crystal & symmetry & system & experiment & functional & remark & result \\
\hline
Zr$_2$InS$_3$ & P-3m1, No. 164 & at 0.5 GPa & - & DFT-PBE & - & mean atomic volume 22 Å³ per atom \\
tetragonal SiS$_2$ & - & -4.5% uniaxial deformation along [100] & unstrained SiS2 (I-42d): volume = 21.34 Å³/atom (diffraction) & SevenNet-l3i5 (machine-learned potential) & - & mean atomic volume 23 Å³ per atom \\
hexagonal close-packed Al & - & +1% equibiaxial strain in (0001), other strain components zero & - & DFT-PBEsol & - & mean density of states in a window of roughly ±0.2 eV centred on E$_F$ 0.427 states/eV per atom; Fermi velocity averaged over the Fermi surface 14.68 10⁵ m/s \\
Li$_3$Mn$_3$SbO$_8$ & C2/m, No. 12 & +3.6% equibiaxial strain in (001), other strain components zero & - & DFT-PBEsol & - & mean nearest-neighbor separation 2.003 angstrom; distance from oxygen to the closest atom in its first coordination shell 1.954 angstrom; maximum first-shell bond length around oxygen 2.504 angstrom \\
InNbO$_2$Te$_2$ & P2$_1$, No. 4 & +2% axial strain along [001] at fixed cross-section & - & HSE06@PBE & - & calculated VBM–CBM gap 0.9 eV \\
Zr$_2$Nb$_3$C$_2$N$_3$ & R3m, No. 160 & at 6 GPa & - & DFT-PBEsol & - & mean atomic volume 11 Å³ per atom \\
wurtzite InAs & - & - & InAs (F-43m): Poisson's ratio = 0.28 (polycrystal), Knoop hardness = 380 kgf/mm² (25 g load, orientation-dependent), longitudinal speed of sound = 4.2 km/s, transverse speed of sound = 2.35 km/s; InAs (zinc blende, F-43m): Debye temperature = 247 K & WC & doubtful & second-order elastic constant C$_{44}$ 20.76 GPa; polycrystalline Poisson's ratio ν (Hill average) 0.307; Vickers hardness H$_V$ from an empirical formula 3.772 GPa; longitudinal wave speed c$_L$ in a polycrystal 4.003 km s⁻¹; aggregate shear-wave velocity V$_S$ 2.112 km s⁻¹; Debye temperature derived from elastic moduli 231.1 K \\
ZrGe$_2$SiO$_8$ & Pmmm, No. 47 & - & - & SevenNet-l3i5 (machine-learned potential) & - & enthalpy of formation -2.2 eV/atom \\
IrCo$_5$ & Amm2, No. 38 & - & - & DFT-PBE & doubtful & mean density of states in a window of roughly ±0.2 eV centred on E$_F$ 1.095 states/eV per atom \\
B1 InN & - & - & bulk modulus = 170 GPa & revTPSS & - & bulk modulus B$_0$ 178 GPa \\
SrF2 & Pnma & +2.4% shear strain between [001] and [010] & - & revPBE+D3(BJ) & - & E$_{strain}$ 0.258 meV atom⁻¹; stress in shear 0.256 GPa \\
TaTi$_3$Se$_8$ & P-3m1, No. 164 & - & - & r2SCAN+rVV10 & - & mean density of states in a window of roughly ±0.4 eV centred on E$_F$ 0.325 states/eV per atom \\